Calculated properties

tetragonal TiZrPb$_2$O$_6$ (P4mm), interstitial Zn by r²SCAN (remark: may include the filling of a band) → binding energy of one added Zn atom -3.53 eV, voltage for one added Zn atom -1.77 V
tetragonal BeZn$_4$S$_5$ (I-4) by r²SCAN → energy of formation -1.02 eV per atom
defect chalcopyrite Ga$_2$MgSe$_4$ by HSE → calculated least direct gap 2.97 eV, calculated band gap with spin-orbit coupling 2.83 eV [experimental value: band gap 2.96 eV (defect chalcopyrite-like, tetragonal, powder, 300 K, UV-Vis-NIR diffuse reflectance)]
orthorhombic AgNi$_2$Nd$_2$ (Cmmm) by r²SCAN (remark: 4f moments left out) → net moment 0.00 μB per atom
orthorhombic SnNi$_2$Y$_2$ (Immm) by r²SCAN+rVV10 → energy of formation -0.60 eV per atom
tetragonal AlHg$_2$CuSe$_4$ (102) surface (I-4) by HSE06, as a correction to r²SCAN+rVV10 → ionisation energy by HSE06 5.78 eV, electron affinity by HSE06 4.91 eV
orthorhombic Ag$_2$Y$_5$Si$_2$ (Cmce) by r²SCAN → net moment 0.00 μB per atom
mullite-type Fe$_4$Bi$_2$O$_9$ by r²SCAN+U → density 6.35 g/cm³, energy above competing phases 0 meV/atom [experimental value: density 6530 kg/m³]
orthorhombic Ag$_2$GeSeS$_2$ (Cmc2$_1$) by r²SCAN → bulk modulus 55 GPa
m-HfO$_2$ by HSE → static permittivity 17.1 [experimental value: static permittivity 17 (monoclinic)]
ReTe2Cl4 (I-4) by HSE → calculated band gap 3.04 eV
orthorhombic Ti$_3$SiO (Cmcm) by r²SCAN+rVV10 → net moment 0.00 μB per atom
sillimanite (Al$_2$SiO$_5$) by r²SCAN → density 3.24 g/cm³, energy above competing phases -1 meV/atom, cohesive energy 6.46 eV/atom [experimental value: density 3.25 g/cm³ (fibrolite (sillimanite))]
tetragonal Ir$_3$Hf$_2$Ca (001) surface (P4/mmm) by the study of adsorption in HSE06+D4 (starting from r²SCAN's structures) → adsorption energy of CO by HSE06+D4 -1.36 eV
HfTi7Si8O28 (C2) by r²SCAN+U (remark: the magnetic order is undecided) → largest atomic moment 1.37 μB, magnetisation 0.05 T, lead of parallel spins over the best other order -5 meV per magnetic atom
cubic GaAcO$_3$ (Pm-3m) by G0W0@r²SCAN → least direct gap by G0W0 from r2SCAN 5.54 eV, excess of the least direct gap over the band gap by G0W0 from r2SCAN 0.11 eV
monoclinic Sr$_2$GeO$_4$ (P2$_1$/c) by HSE → calculated least direct gap 5.48 eV, density 4.94 g/cm³, energy above competing phases -43 meV/atom
cubic Al$_2$Nb$_3$N (211) surface (P4$_1$32) by r²SCAN → surface energy 2.30 J/m²
tetragonal SnPaSb (I4/mmm) by r²SCAN → bulk modulus 88 GPa
SrCd3O4 (C2/m) by the study of doping limits (r²SCAN, against HSE06's band edges) → p-type doping limit above the valence-band top 0.69 eV, n-type doping limit below the conduction-band bottom -1.23 eV
Ru$_2$Y$_2$O$_7$ pyrochlore (111) surface by r²SCAN (remark: may be polar) → surface energy 1.30 J/m²
Ti5RuNb18O36 (P1) by r²SCAN+U → volume 13.1 Å³ per atom
trigonal ZnMgSeS (P3m1), Ag at the Mg position by the study of a defect (r²SCAN, against HSE06's band edges, with one trapped carrier's self-interaction removed) → defect's formation energy in mid-gap, under the growth that favours it 0.24 eV
Fe2V4O13 (P21/c) by r²SCAN+U → density 3.10 g/cm³, energy above competing phases -15 meV/atom [experimental value: Fe2V4O13 (phase not stated): density 3.12 g/cm³ (crystalline phase)]
tetragonal Au$_4$Cu$_3$ (107) surface (I4/mmm) by RPBE → surface energy 0.71 J/m²
triclinic Ca$_5$Ge$_3$O$_{11}$ (P-1), Fe at the Ge position by the study of a defect (r²SCAN, against HSE06's band edges) → defect's formation energy in mid-gap, under the growth that favours it 1.09 eV
GdFeNi4 (P-6m2) by r²SCAN → volume 13.8 Å³ per atom
monoclinic TlSbO$_2$ (C2/c) by rev-vdW-DF2 → density 7.12 g/cm³, energy above competing phases 8 meV/atom
Mg8Au6Al (R-3) by r²SCAN → density 7.94 g/cm³, energy above competing phases 13 meV/atom, cohesive energy 3.06 eV/atom, states at Fermi level 0.35 per eV per atom
Sn4P3 (R-3m), (10-14) surface by GGA-PBEsol → work function 4.21 eV
orthorhombic Cd$_5$Au$_3$Sr$_2$ (Cmc2$_1$) by r²SCAN → energy of formation -0.47 eV per atom
tetragonal BeMgTe$_2$ (I-42d), interstitial H by r²SCAN+rVV10, against HSE06's band edges → defect's deepest level, from the nearer band edge 0.98 eV, defect's donor level, below the conduction-band bottom 1.88 eV, defect's acceptor level, above the valence-band top 0.98 eV, formation energy of interstitial H⁺ at the valence-band top 1.00 eV